Simulation summary

Within DFT (r2SCAN), copper (space group Fm$\bar{3}$m) (at a pressure of 4.5 GPa) is found to have a theoretical band gap of 0.0 eV. Experimentally, Cu (Fm-3m) at ambient pressure has a band gap of 0 eV (a metal, no gap).

GaIrLi$_{2}$ (space group F$\bar{4}$3m) was studied in DFT (PBEsol), where its bulk modulus equals 106 GPa.

Within PET-OMAD-S (machine-learned potential), MgCdBeS3 (space group P3m1) is found to have an elastic constant C44 of 14.19 GPa, a Poisson's ratio (Hill average) of 0.358, a longitudinal speed of sound in a polycrystal of 5.243 km/s, a transverse speed of sound in a polycrystal of 2.468 km/s and an elastic Debye temperature of 303.2 K.

Within DFT (PBE), lanthanum aluminum germanide (space group I4$_{1}$md) (remark: doubtful) is found to have a density of states within about 0.2 eV of the Fermi level of 0.170 states/eV per atom.

Within AM05, D022 titanium trialuminide is found to have a volume of 16 Å³ per atom.

face-centered cubic titanium (under biaxial strain of +1.6% in the (111) plane, other dimensions fixed) was studied in DFT (PBEsol), where its density of states within about 0.2 eV of the Fermi level equals 1.716 states/eV per atom, its mean Fermi velocity equals 3.406 10⁵ m/s, its Drude plasma energy (mean over directions) equals 5.809 eV, its Drude plasma energy (in the basal plane) equals 5.835 eV, its Drude plasma energy (along c) equals 5.754 eV and its resistivity times mean free path, ρλ (mean over directions) equals 5.457 10⁻¹⁶ Ω m². Experiment gives unstrained Ti (P63/mmc) a plasma energy of 2.52 eV (Drude fit by eye to infrared optical constants).

Within DFT (r2SCAN), YScN2 (space group P4/mmm) (remark: doubtful: it includes the strain energy of another functional's geometry) is found to have an energy of mixing from ScN and YN in the Fm-3m structure of 91.10 meV/atom.

L10 PtZn (space group P4/mmm) was studied in DFT (LDA), where its density of states within about 0.2 eV of the Fermi level equals 0.209 states/eV per atom, its mean Fermi velocity equals 11.79 10⁵ m/s, its Drude plasma energy (mean over directions) equals 7.613 eV, its Drude plasma energy (in the basal plane) equals 6.821 eV, its Drude plasma energy (along c) equals 8.990 eV and its resistivity times mean free path, ρλ (mean over directions) equals 10.28 10⁻¹⁶ Ω m².

antifluorite sodium oxide (at a pressure of 2.5 GPa) was studied in PBE0@PBE, where its theoretical band gap equals 4.4 eV.

Within DFT (PBEsol), LaIn3 (space group Pm-3m) (+4.5% uniaxial strain along [110], other dimensions held) is found to have a theoretical band gap of 0.0 eV. In the lab, unstrained LaIn3 (AuCu3 type, Pm-3m) shows a band gap of 0 eV (a metal, no gap).

zinc-blende gallium antimonide (space group F$\bar{4}$3m) was studied in DFT (PBEsol), where its bulk modulus equals 51 GPa. When it is measured, the bulk modulus is 56.5 GPa.

rock-salt BaS (space group Fm-3m) (at 1.5 GPa) was studied in HSE06@PBE, where its theoretical smallest direct gap equals 3.067 eV. When BaS (NaCl structure, Fm-3m) at ambient pressure is measured, the smallest direct gap is 3.94 eV (2 K, at X).

Within WC, GaInN2 (space group R-3m) (on the lattice of ScInN2) is found to have a theoretical band gap of 0.0 eV. Experiment gives In0.5Ga0.5N (alloy, wurtzite, P63mc) a band gap of 1.75 eV (film, 295 K, optical absorption).

cadmium chloride (space group Pnnm) was studied in DFT (PBEsol), where its shear modulus (Hill average) equals 13.54 GPa, its Young's modulus (Hill average) equals 35.78 GPa, its Poisson's ratio (Hill average) equals 0.321, its longitudinal speed of sound in a polycrystal equals 3.517 km/s and its transverse speed of sound in a polycrystal equals 1.805 km/s.

Within B3PW91, rhombohedral germanium telluride ((0001)-plane biaxial strain: +1.2%) is found to have a theoretical band gap of 1.2 eV. Measurements on unstrained GeTe (R3m) find an optical gap of 0.5 eV.

Within DFT (PBEsol), CdHgSeTe (space group Pmm2) (remark: doubtful) is found to have a mean linear thermal expansion coefficient at 300 K of 4.036 10⁻⁶/K.

ScGaN2 (space group P3m1) was studied in DFT (PBEsol), where its mean electron effective mass equals 0.22 electron masses.

vacancy-ordered double perovskite cesium hexachlorotungstate(IV) was studied in DFT (PBEsol), where its Poisson's ratio (Hill average) equals 0.280, its longitudinal speed of sound in a polycrystal equals 2.226 km/s, its transverse speed of sound in a polycrystal equals 1.230 km/s and its elastic Debye temperature equals 132.9 K.

zinc-blende aluminum phosphide (space group F$\bar{4}$3m) ((110)-plane biaxial strain: +0.8%) was studied in DFT (PBEsol), where its volume equals 21 Å³ per atom.

Within hybrid DFT (HSE06), 2H delafossite copper indium oxide is found to have a theoretical band gap of 1.7 eV.

BPSe4 (space group I-4) was studied in MACE-MPA-0 (machine-learned potential), where its shear modulus (Hill average) equals 13.21 GPa, its Young's modulus (Hill average) equals 34.12 GPa, its elastic constant C11 equals 42.71 GPa, its elastic constant C12 equals 11.99 GPa, its elastic constant C13 equals 23.73 GPa and its elastic constant C33 equals 44.52 GPa.

Within PET-OMAD-S (machine-learned potential), C$_{2}$HfNb (space group P4/mmm) is found to have a shear modulus (Hill average) of 159.9 GPa, a Young's modulus (Hill average) of 396.5 GPa, a highest zone-centre vibration of the computed cell of 605.6 cm⁻¹, an energy of mixing from HfC and NbC in the Fm-3m structure of -29.64 meV/atom, a Poisson's ratio (Hill average) of 0.240 and a longitudinal speed of sound in a polycrystal of 6.639 km/s.

Within DFT (PBEsol), c-boron nitride ((111)-plane biaxial strain: -1%) is found to have a theoretical smallest direct gap of 8.623 eV. In the lab, BN (hexagonal layered, P63/mmc) shows a smallest direct gap of 6.36 eV (film, 300 K, photocurrent excitation spectroscopy).

Within DFT (PBE), BrClRb$_{2}$ (space group P4/mmm) is found to have a volume of 40 Å³ per atom.

Within PET-OMAD-S (machine-learned potential), CsI$_{4}$Na$_{3}$ (space group Pm$\bar{3}$m) (remark: doubtful: the cell and its end members may not have kept one structure) is found to have an energy of mixing from NaI and CsI in the Fm-3m structure of 101.4 meV/atom.

Within DFT (PBEsol), zinc-blende BP (space group F-43m) is found to have a mean lattice thermal conductivity at 300 K of 512.7 W/(m K) and a mean lattice thermal conductivity at 300 K with a single isotope of each element of 573.4 W/(m K). Experimentally, it has a thermal conductivity of 540 W/(m K).

Within PET-OMat-S (machine-learned potential), Al$_{3}$W$_{2}$ (space group I4/mmm) (remark: without LO-TO splitting) is found to have a highest zone-center phonon frequency of 356 cm⁻¹.

Within PET-OMAD-S (machine-learned potential), rock-salt sodium fluoride (space group Fm$\bar{3}$m) (at a pressure of 6 GPa) is found to have a shear modulus (Hill average) of 40.32 GPa, a Young's modulus (Hill average) of 102.2 GPa, an elastic constant C11 of 162.9 GPa, an elastic constant C12 of 28.50 GPa, an elastic constant C44 of 28.28 GPa and a Poisson's ratio (Hill average) of 0.268. When NaF (Fm-3m) at ambient pressure is measured, the C11 is 97 GPa (295 K) and the C12 is 24.4 GPa (single crystal, 298 K). When NaF (cubic, Fm-3m) at ambient pressure is measured, the shear modulus is 31 GPa (polycrystal, 293 K), the Young's modulus is 77 GPa (polycrystal, 293 K), the C44 is 28.22 GPa (single crystal, 300 K) and the Poisson's ratio is 0.24 (293 K, polycrystal average from single-crystal data).

zinc-blende gallium phosphide (at a pressure of 1.5 GPa) was studied in DFT (PBEsol), where its bulk modulus equals 92 GPa. Measurements on GaP (cubic, F-43m) at ambient pressure find a bulk modulus of 89 GPa.

barium-I was studied in PET-OMAD-S (machine-learned potential), where its bulk modulus equals 7 GPa. Experiment gives Ba (Im-3m) a bulk modulus of 10.3 GPa (bcc, 298 K, annealed).

Within rigid-ion Morse (force field), zinc-blende ZnO (under uniaxial strain of +2.4% in the [110] direction, other dimensions fixed) is found to have an energy relative to the unstrained cell of 4.581 meV/atom and a uniaxial stress, positive in tension of 5.162 GPa.

Within DFT (PBEsol), zinc-blende gallium arsenide ((001)-plane biaxial strain: -1.2%) is found to have a volume of 22 Å³ per atom. Measurements on unstrained GaAs (F-43m) find a volume of 22.59 Å³/atom (diffraction).